Computed values

| Compound | Space group | Case | Theory | Result | measured |
|---|---|---|---|---|---|
| MgLu2TiO6 | P4/mmm | constrained to the MgLa2TiO6 lattice | DFT (PBE) | hole mass (harmonic mean over directions) 1.338 m_e | - |
| Ca2WMoO8 | C2 | uniaxial strain ∥ [010]: -3.6%, transverse dimensions constant | DFT (PBE) | calculated smallest direct gap 3.306 eV | - |
| WMoSe4 | P-6m2 | (0001) biaxial strain, ε = -0.75% | GW (G0W0 from PBEsol) | calculated smallest direct gap 1.838 eV | unstrained WMoSe4 (alloy, P63/mmc): smallest direct gap 1.6 eV (80 K, reflectance) |
| AgHg2N | P4/mmm | - | DFT (PBEsol) | elastic constant C44 -6.76 GPa | - |